Simulation summary

r²SCAN gives the (011) surface of Mo3Mn3B4 in Amm2 a surface energy γ of 2.8 J m-2. r²SCAN predicts that ScHf6N in C2/c has a bulk elastic modulus of 118 GPa. DD-r2SCANH with spin-orbit coupling predicts that Ba6Al2O8(O2) in I4/m, no. 87 has an offset of the lowest direct gap above the band gap computed with DD-r²SCANH of 0.22 eV. evGW0 gives BaGeTeO6 in P-6c2, no. 188 a calculated band-gap energy of 6.2 eV. DD-r2SCANH with spin-orbit coupling predicts that TeF4 in P212121, no. 19 has an offset of the lowest direct gap above the band gap computed with DD-r²SCANH of 0.02 eV. the study of a defect (r2SCAN, against HSE06's band edges) predicts that Pd(Ag) in Ag2CdSiS4 in I-42m, no. 121 has an E_f(defect) at E_F = (E_V + E_C)/2 for the most favorable chemical potentials of 1.12 eV. As measured, InGaO3 (β-Ga2O3 type, C2/m) has a band gap of 3.3 eV (approximate). HSE predicts that InGaO3 in Ibca, no. 73 has a calculated band-gap energy of 3.0 eV. r²SCAN gives the (01-15) surface of 6R-CaSi2 in R-3m a surface energy γ of 1.0 J m-2. revTPSS predicts that AlGe in P-1, no. 2 has a D_calc of 3.99 g/cm³ and a D(E_F) of 0.04 per eV per atom. r²SCAN gives Cd2P2O7 in P-1, no. 2 a net spin moment of 0.0 Bohr magnetons per atom. r²SCAN gives NaErCl4 in P2/c, no. 13 a cell volume per atom of 27 A^3/atom. r2SCAN+rVV10 gives the (001) surface of K2Zn3Te4 in Ibam an ionisation energy of 3.1 eV. RPBE gives the (001) face of Er2FeGa8 in P4/mmm, no. 123 an E_ad of N using RPBE of -0.35 eV. HSE06+D3 predicts that ordered Sn0.8Ge0.2Te0.8Se0.2 in R3m, no. 160 has an E_f of -0.3 eV per atom. r2SCAN+rVV10 gives Ag2In2SeS3 in C2 a net spin moment of 0.0 Bohr magnetons per atom. r²SCAN gives V(O)[0] in Y2IrO6 in P321, no. 150 a vacancy-induced change in total magnetic moment of 1.99 μ_B. r²SCAN predicts that Cs3IO5 in Cmcm, no. 63 has a cell volume per atom of 22 A^3/atom. r2SCAN+rVV10 gives Ge2Se3 in R-3m, no. 166 a degree of elongation of the equilibrium particle shape of 1, a Wulff shape flatness of 2.01, an average surface energy of the equilibrium crystal shape of 0.29 J m-2, a formation energy E_f of 5 nm NPs of -0.146 eV per atom and a degree of sphericity of the equilibrium crystal habit of 0.85. r2SCAN+rVV10 predicts that KCdSb in P63/mmc, no. 194 has a calculated band-gap energy of 0.6 eV. In experiments on K2SiF6 (Fm-3m), the optical gap is 9.6 eV (powder, 7.3 K, exciton peak in synchrotron VUV luminescence excitation spectrum). G0W0@r2SCAN gives hieratite (K2SiF6) a one-shot GW band gap of 13.15 eV. DFT-LDA predicts that ordered Hf0.25Ti0.75N in Cmmm, no. 65 has a modulus of rigidity of 201 GPa and an elastic modulus of 495 GPa. r²SCAN predicts that KNa2Sb in Fm-3m, no. 225 has an E_f of -0.6 eV per atom. r2SCAN+rVV10 predicts that Sb8Te3 in R-3m, no. 166 has an E_f of -0.1 eV per atom. r²SCAN predicts that Ti5VRh6 in P4/mmm, no. 123 has a D_calc of 8.59 g/cm³, an energy relative to competing phases of 57 meV/atom, a cohesion energy of 5.79 eV per atom and a D(E_F) of 1.03 per eV per atom. GGA-PBEsol predicts that the (111) face of Sc16GaGe7Se32 in P-43m, no. 215 has a surface energy γ of 0.5 J m-2. r²SCAN predicts that K5GeAs3 in Pnma, no. 62 has a net spin moment of 0.0 Bohr magnetons per atom. Experiment gives ZnAl2Te4 (I-4) a density of 4.95 g/cm³ (defect chalcopyrite, structure assignment uncertain). r2SCAN+rVV10 predicts that defect chalcopyrite ZnAl2Te4 has a D_calc of 4.89 g/cm³, an energy relative to competing phases of -21 meV/atom and a cohesion energy of 3.28 eV per atom. r²SCAN gives the (01-12) surface of Ti2TaMo2 in R-3m a surface energy γ of 2.7 J m-2. When SrZnSnSe4 (orthorhombic) is measured, the band gap is 2.14 eV. HSE gives SrZnSnSe4 in Fdd2, no. 43 a calculated band-gap energy of 2.7 eV. r²SCAN predicts that Mg8Zn3GeTe12 in P1, no. 1 has an electronic contribution to the dielectric constant from r2SCAN of 6.10. r2SCAN+rVV10 predicts that ordered InTe0.5Se0.5 in P-3m1, no. 164 has an E_f of -0.5 eV per atom. r²SCAN predicts that the (111) surface of Y2AgS in Cmcm has a work function Φ of 3.1 eV.